Calculations on GeO$_2$ (space group I4$_1$/amd) with HSE06 yield a volume of 10 Å³ per atom. Measurements on GeO2 (P42/mnm) find a volume of 9.26 Å³/atom (diffraction).